Calculated properties

With G0W0 from r2SCAN, plus r2SCAN's shift by spin-orbit coupling, we obtain for Pb7Bi4Se13 (C2/m) (on the r2SCAN+rVV10 structure) a theoretical minimum direct band gap of 0.39 eV. Measurements on Pb7Bi4Se13 (C2/m) find a band gap of 0.23 eV (diffuse reflectance).